cubic VCr2 (Fd-3m) by LDA → cell volume per atom 11.8 Å³/atom
greenockite (CdS) by PBEsol+D3(BJ) → cell volume per atom 23.9 Å³/atom [expt.: volume = 25.12 Å³/atom (diffraction)]
SrAsH (R3m) by MACE-MPA-0 (machine-learned potential) → cell volume per atom 22.6 Å³/atom
cubic ordered Nb3Te0.5S0.5 (Pm-3), 1/1 superlattice by PET-OMAD-S (machine-learned potential) → cell volume per atom 16.9 Å³/atom
MgZnPb2Bi4 (P4/mmm), 1 + 1 superlattice by PBEsol → cell volume per atom 27.6 Å³/atom
monoclinic ordered Hf0.5Ti0.5Se0.5Te1.5 (Pm) by rev-vdW-DF2 → cell volume per atom 27.0 Å³/atom
monoclinic ordered CaPdAlSi0.5Ge0.5 (Pm), 1/1 superlattice by PBEsol → cell volume per atom 20.2 Å³/atom
trigonal NaAgCdSeS (P3m1), 1/1 superlattice by r2SCAN → cell volume per atom 22.8 Å³/atom